Calculated properties

- monoclinic Zn4Hg2Cd2SeS7 (space group Pm), applied [010]–[001] shear of +3%: r²SCAN ⟨d_NN⟩ 2.392 angstrom, shortest Zn–neighbor distance in the first coordination shell 2.313 angstrom, maximum first-shell bond length around zinc 2.491 angstrom
- EuPt (space group P63/mmc): HISS atomic volume 27 Å³/atom
- tetragonal AgBiSe2 (space group P-421m): HSE computed band gap 0.9 eV [lab value: AgBiSe2 (P-3m1): band gap 0.6 eV (at an unstated temperature)]
- FeAg2Cu3Sn6 (space group P3m1): r²SCAN atomic volume 20 Å³/atom